{"compound": "BaTi16N20", "space_group": "R-3m", "method": "r²SCAN", "formation energy per atom [eV atom⁻¹]": -1.7}
{"compound": "V14Cd3C7", "space_group": "R3m", "method": "r²SCAN", "formation energy per atom [eV atom⁻¹]": -0.5}
{"compound": "Zn6PtO8", "space_group": "C2/m", "method": "HSE06", "formation energy per atom [eV atom⁻¹]": -1.3}
{"compound": "millerite-type NiSe", "method": "r²SCAN", "formation energy per atom [eV atom⁻¹]": -0.3, "observed": "NiSe (phase not stated): formation enthalpy -0.38811 eV/atom"}
{"compound": "Fe3Co2B2", "space_group": "Cmmm", "method": "r²SCAN", "formation energy per atom [eV atom⁻¹]": -0.2}
{"compound": "Hf2ON2", "space_group": "Pnma", "method": "r²SCAN", "formation energy per atom [eV atom⁻¹]": -2.4}
{"compound": "TiV2C2", "space_group": "R-3m", "method": "r²SCAN", "formation energy per atom [eV atom⁻¹]": -0.7}
{"compound": "B2 IrAl", "space_group": "Pm-3m", "method": "r²SCAN", "formation energy per atom [eV atom⁻¹]": -1.0, "observed": "formation enthalpy -185.5 kJ/mol (powder, direct synthesis calorimetry)"}
{"compound": "MgVO2", "space_group": "I41/amd", "method": "HSE06", "formation energy per atom [eV atom⁻¹]": -2.6}
{"compound": "BeSiO3", "space_group": "Cc", "method": "r²SCAN", "formation energy per atom [eV atom⁻¹]": -2.9}
{"compound": "NaSrRu3As3", "space_group": "P4/nmm", "method": "r2SCAN+rVV10", "formation energy per atom [eV atom⁻¹]": -0.7}
{"compound": "YbNiRhAs2", "space_group": "P4/nmm", "method": "r²SCAN", "formation energy per atom [eV atom⁻¹]": -0.9}
{"compound": "U2Ti", "space_group": "P6/mmm", "method": "r²SCAN", "formation energy per atom [eV atom⁻¹]": -0.1}
{"compound": "Y7GeW8O32", "space_group": "P1", "method": "r2SCAN+U", "formation energy per atom [eV atom⁻¹]": -2.8}
{"compound": "CaYPt", "space_group": "Pnma", "method": "r²SCAN", "formation energy per atom [eV atom⁻¹]": -0.9}
{"compound": "Ti18Al5Ge7N9", "space_group": "Cm", "method": "r²SCAN", "formation energy per atom [eV atom⁻¹]": -1.2}